{"compound": "TiCuAl2", "space_group": "P4/mmm", "method": "HSE06 hybrid DFT", "remark": "doubtful: it includes the strain energy of another functional's geometry", "formation energy per atom [eV per atom]": -0.40}
{"compound": "Ti2AlN", "space_group": "P63/mmc", "system": "+1% biaxial strain in the (0001) plane, other dimensions held", "method": "HSE06 hybrid DFT", "remark": "without LO-TO splitting", "maximum zone-center phonon frequency (no LO-TO splitting) [cm⁻¹]": 599}
{"compound": "RuRh2In", "space_group": "Fm-3m", "method": "MACE-MPA-0 (machine-learned potential)", "formation energy per atom [eV per atom]": 0.10}
{"compound": "As2SSe2", "space_group": "Immm", "method": "PBEsol+D3(BJ)", "calculated band gap [eV]": 0.00, "expt.": "As2SSe2 (amorphous): optical gap = 1.62 eV (298 K, glass; edge at 15% transmission, 0.178 cm thick (absorption about 8 cm-1), optical transmission)"}
{"compound": "LaBN2", "space_group": "R-3m", "system": "under biaxial strain of -0.75% in the (10-10) plane", "method": "r2SCAN meta-GGA", "average volume per atom [Å³ per atom]": 16.6, "expt.": "unstrained LaBN2 (P-1): volume = 12.64 Å³/atom (diffraction)"}
{"compound": "Ga5PAsSb3", "space_group": "R3m", "system": "-0.8% biaxial strain in the (10-10) plane", "method": "r²SCAN0+SOC", "average volume per atom [Å³ per atom]": 25.1}
{"compound": "Sr2MnO2F2", "space_group": "I4/mmm", "method": "BLYP+SOC", "remark": "not the ground state", "total magnetic moment per atom [μ_B/atom]": 0.45}
{"compound": "HfSe2BrCl", "space_group": "P1", "method": "r²SCAN+D3(BJ)", "m_h* (harmonic average over directions) [mₑ]": 1.836, "highest phonon frequency at q = 0 for the cell used in the calculation [cm⁻¹]": 319.7, "HfSe2Cl2–HfSe2Br2 mixing energy (P-1 endmembers as reference) [meV per atom]": 4.282}
{"compound": "CdZn5S4Te2", "space_group": "Cm", "method": "r²SCAN+rVV10", "remark": "doubtful", "m_h* (harmonic average over directions) [mₑ]": 0.409}
{"compound": "BaCu2Al", "space_group": "R-3m", "system": "+2.25% uniaxial strain along [0001], other dimensions held", "method": "r2SCAN meta-GGA", "remark": "without LO-TO splitting", "maximum zone-center phonon frequency (no LO-TO splitting) [cm⁻¹]": 314}
{"compound": "W3S2Se4", "space_group": "P3m1", "method": "revTPSS", "remark": "doubtful: it includes the strain energy of another functional's geometry", "formation energy per atom [eV per atom]": -0.37}
{"compound": "Ba4Sr2Se3Te3", "space_group": "P-1", "method": "GGA-PBEsol", "bulk elastic modulus [GPa]": 37}
{"compound": "FePt4Ni4", "space_group": "I4/mmm", "method": "r2SCAN meta-GGA", "formation energy per atom [eV per atom]": -0.20}
{"compound": "PtRuAl2", "space_group": "Fm-3m", "method": "rVV10", "formation energy per atom [eV per atom]": -0.85}
{"compound": "β-Al2TiO5", "system": "under biaxial strain of +1.5% in the (100) plane", "method": "GGA-PBEsol", "total (electronic + ionic) dielectric constant": 17.3}
{"compound": "LiTaPtCd", "space_group": "F-43m", "method": "r2SCAN meta-GGA", "calculated band gap [eV]": 1.13}
{"compound": "Na2HPS4", "space_group": "P1", "method": "GGA-PBEsol", "remark": "without LO-TO splitting", "maximum zone-center phonon frequency (no LO-TO splitting) [cm⁻¹]": 2283}
{"compound": "Cd3Be2SeTe4", "space_group": "I-4m2", "method": "r²SCAN+rVV10", "average volume per atom [Å³ per atom]": 28.1}
{"compound": "Cd2HgMgS4", "space_group": "R3m", "method": "PET-OMat-S (machine-learned potential)", "remark": "without LO-TO splitting", "maximum zone-center phonon frequency (no LO-TO splitting) [cm⁻¹]": 346}
{"compound": "AuAgSn4", "space_group": "P2/m", "method": "GGA-PBEsol", "Debye temperature (elastic) [K]": 92.78}
{"compound": "AlAu3", "space_group": "Pm-3m", "method": "PET-OMat-S (machine-learned potential)", "average volume per atom [Å³ per atom]": 17.3}
{"compound": "Y2Co2Ga", "space_group": "Immm", "method": "HSE06 hybrid DFT", "average DOS within approximately ±0.2 eV of the Fermi level [states/eV per atom]": 0.519}
{"compound": "LiFeO2", "space_group": "C2/m", "method": "HSE06 hybrid DFT", "average volume per atom [Å³ per atom]": 9.1}
{"compound": "Ti6InGe", "space_group": "P-6m2", "method": "DFT-LDA", "average volume per atom [Å³ per atom]": 16.0}
{"compound": "Mg2PtO4", "space_group": "Imma", "method": "r²SCAN+rVV10", "average volume per atom [Å³ per atom]": 11.0}
{"compound": "wurtz-stannite Cu2CdSiSe4", "system": "ε = +2% along [100], all other strain components zero", "method": "GGA-PBEsol", "energy relative to the unstrained structure [meV per atom]": 2.788, "uniaxial normal stress (compression negative) [GPa]": 2.018}
{"compound": "rocksalt CsF", "system": "+1.6% [001] uniaxial strain", "method": "DFT-LDA", "conduction-band effective mass [mₑ]": 0.40}
{"compound": "Pd3In", "space_group": "Pm-3m", "system": "+2% [001] uniaxial strain", "method": "r2SCAN meta-GGA", "average DOS within approximately ±0.2 eV of the Fermi level [states/eV per atom]": 0.722, "⟨v_F⟩ [10⁵ m/s]": 3.928, "energy relative to the unstrained structure [meV per atom]": 0.864, "uniaxial normal stress (compression negative) [GPa]": 1.047}
{"compound": "NaBaAgSnTe2S2", "space_group": "C2", "method": "r2SCAN meta-GGA", "mean S–neighbor distance (3 nearest neighbors) [Å]": 2.743, "mean Te–neighbor distance (3 nearest neighbors) [Å]": 2.855}
{"compound": "BaLaSi2Ge2", "space_group": "P-3m1", "system": "on the lattice of BaLaAl2Ge2", "method": "r2SCAN meta-GGA", "c-axis resistivity scaling figure of merit (ρ_0λ) [10⁻¹⁶ Ω m²]": 31.34}
{"compound": "KPdS6Br", "space_group": "P312", "method": "HSE06 hybrid DFT", "calculated band gap [eV]": 0.00}
{"compound": "Cd4SSe3", "space_group": "Pmmm", "method": "DFT-LDA", "average DOS within approximately ±0.2 eV of the Fermi level [states/eV per atom]": 0.298}